Calculated properties

Within SevenNet-l3i5 (machine-learned potential), monoclinic Co₈IrAg₂Cu (Pm) is found to have a cell volume per atom of 12.7 A^3/atom.
CsCl-type MgSc was studied in GGA-PBEsol, where its cell volume per atom equals 22.6 A^3/atom.
ilmenite-type LiTaO₃ was studied in vdW-DF2, where its cell volume per atom equals 12.0 A^3/atom. When LiTaO3 (R3c) is measured, the volume is 10.57 Å³/atom (293 K, diffraction).
hexagonal BiPd (P6₃/mmc) was studied in GGA-PBEsol, where its cell volume per atom equals 22.1 A^3/atom. Measurements on it find a volume of 22.04 Å³/atom (diffraction).
tetragonal WTiO₄ (I4̄m2) was studied in LDA, where its cell volume per atom equals 10.6 A^3/atom.
orthorhombic In₂Al₃As₄P (Imm2) was studied in GFN1-xTB (tight binding), where its cell volume per atom equals 23.3 A^3/atom.
rhombohedral LiScTe₂ (R3m) was studied in GGA-PBEsol, where its cell volume per atom equals 32.4 A^3/atom.
Within MACE-MPA-0 (machine-learned potential), SnCrO4 (Cmmm) is found to have a cell volume per atom of 11.3 A^3/atom.
Within optB88-vdW, Hf3P2S3 (P-62m) is found to have a cell volume per atom of 19.5 A^3/atom.
Within SevenNet-l3i5+D3(BJ) (machine-learned potential), monoclinic LuNbS₆ (Pm) is found to have a cell volume per atom of 19.7 A^3/atom.
Within rigid-ion Morse (force field), GeSiO4 (Pmn21) is found to have a cell volume per atom of 8.9 A^3/atom.
Within r2SCAN+rVV10, α-SnO is found to have a cell volume per atom of 17.2 A^3/atom. Measurements on SnO (P4/nmm) find a volume of 17.48 Å³/atom (diffraction).
Within PBE+D3(BJ), hexagonal TaSe₂ (P6₃/mmc) is found to have a cell volume per atom of 21.5 A^3/atom. As measured, it has a volume of 21.58 Å³/atom (diffraction).
Within r²SCAN, Zn3STe2 (P3m1) is found to have a cell volume per atom of 25.5 A^3/atom.
triclinic Hf₄TiSnS₁₂ (P1̄) was studied in MACE-MPA-0+D3(BJ) (machine-learned potential), where its cell volume per atom equals 21.3 A^3/atom.
tetragonal ordered Mg₀.₅Zn₀.₅O (P4/mmm) was studied in LDA, where its cell volume per atom equals 9.4 A^3/atom.
Au2Ag7Sn3 (Amm2) was studied in PET-MAD-S 1.6 (machine-learned potential), where its cell volume per atom equals 19.5 A^3/atom.
Ni3Sn2Sb2 (C2/m) was studied in PW91, where its cell volume per atom equals 19.0 A^3/atom.
orthorhombic Ag₂NiSn (Pmn2₁) was studied in SevenNet-l3i5 (machine-learned potential), where its cell volume per atom equals 17.1 A^3/atom.
rhombohedral LiBiO₃ (R3̄c) was studied in GGA-PBE, where its cell volume per atom equals 12.4 A^3/atom.
Within PET-OMAD-S (machine-learned potential), beta-NaFeO2-type LiGaS₂ is found to have a cell volume per atom of 19.8 A^3/atom. When it is measured, the volume is 19.90 Å³/atom (diffraction).
monoclinic Ba₃SrZr₄O₁₂ (Pm) was studied in SevenNet-l3i5 (machine-learned potential), where its cell volume per atom equals 15.1 A^3/atom.
cubic Al₄Sb₃N (P4̄3m) was studied in MACE-MPA-0 (machine-learned potential), where its cell volume per atom equals 23.4 A^3/atom.
Sn6Ge2SSe5Te2 (Pm) was studied in optB88-vdW, where its cell volume per atom equals 29.8 A^3/atom.